Simulation summary

r2SCAN meta-GGA predicts that ThSbN (space group I4/mmm) has a volume of 23.6 Å³/atom.
r²SCAN+rVV10, averaged at 300 K gives Pb4OSe3 (space group P4/nmm) a mean hole mass of 0.19 mₑ.
r2SCAN meta-GGA predicts that Cs2GeF6 (space group Fm-3m) (remark: without LO-TO splitting) has a top optical phonon of 598 cm-1. In the lab, it shows a highest zone-centre phonon of 614 cm⁻¹ (powder, Raman).
HSE06 hybrid DFT predicts that PbIBr (space group Pnma) has a computed least direct gap of 3.66 eV.
r²SCAN+rVV10 predicts that LiCaLaN2 (space group P3m1) has a density of 4.51 g/cm³, an energy above competing phases of 36 meV/atom and a cohesive energy of 4.62 eV/atom.
anisotropic Eliashberg theory in PBEsol predicts that TlInPb2 (space group R-3m) has a superconducting temperature by anisotropic Eliashberg theory of 3.5 K.
r2SCAN meta-GGA predicts that NbRbB2O6 (space group Cc) has a net moment of 0.00 μB/atom.
r2SCAN meta-GGA predicts that 2H-AlP has a computed band gap of 2.30 eV. Experiment gives AlP (F-43m) a band gap of 2.45 eV (300 K).
linear response in PBEsol gives NbHf3C4 (space group Pm-3m) an electron-phonon coupling λ of 0.39.
r2SCAN meta-GGA predicts that LaAg(CO3)2 (space group R3) has a density of 4.94 g/cm³, an energy above competing phases of 47 meV/atom and a cohesive energy of 5.83 eV/atom.
r²SCAN, from the optical spectrum predicts that YAsS (space group P4/nmm) has a plasma energy of the free electrons of 5.29 eV.
r2SCAN meta-GGA gives Ta2RaN4 (space group Amm2) a density of 8.39 g/cm³ and a cohesive energy of 6.42 eV/atom.
r2SCAN meta-GGA gives rankinite (Ca3Si2O7) a volume of 13.4 Å³/atom. When it is measured, the volume is 13.51 Å³/atom (diffraction).
r2SCAN meta-GGA gives Ca5Ga6Te2 (space group R-3m) a volume of 25.6 Å³/atom.
r2SCAN meta-GGA predicts that KSiH3 (space group R3m) has an energy of formation of -0.16 eV/atom.
phonons alone in r²SCAN, at 300 K predicts that ReO3 (space group P6322) has a mean free path of electrons at 300 K in r2SCAN of 13.8 nm.
r²SCAN+rVV10 predicts that AgPO3 (space group C222_1) (non-spin-polarized) has a density of 4.17 g/cm³ and a cohesive energy of 4.74 eV/atom.
G₀W₀@r²SCAN predicts that Ta2H7SiAs3O18 (space group P1) (start: r²SCAN) has a least direct gap by G0W0 from r2SCAN of 6.65 eV and an excess of the least direct gap over the band gap by G0W0 from r2SCAN of 0.00 eV.
r2SCAN meta-GGA gives ZrLi2Cs2Te4 (space group C2/m) an energy of formation of -1.24 eV/atom.
r2SCAN meta-GGA predicts that Rh2As (space group Fm-3m) has a share of sunlight that a flat surface absorbs of 43 %, a plasmonic quality −ε1/ε2 at 633 nm of 0.00, a reflectance at 633 nm of 49 %, a transmittance of daylight through a film 10 nm thick of 26 %, a contrast of the reflectance between polarisations at 633 nm of 0 points and a mean ε2 of the transitions between bands from 800 to 2500 nm of 14.0.
r2SCAN meta-GGA predicts that Ta2NaRbO6 (space group Pmm2) has a density of 7.38 g/cm³ and a cohesive energy of 6.33 eV/atom.
r²SCAN+rVV10, from the Fermi surface gives Pb4TaSe2 (space group P3m1) a mean plasma frequency of 5.40 eV.
HSE06 hybrid DFT predicts that HgLiSeBr (space group Pmm2) has a computed band gap of 1.24 eV.
r2SCAN meta-GGA predicts that rhombohedral NaN3 has a static permittivity of 4.6. In experiments on NaN3 (R-3m), the static permittivity is 6.4.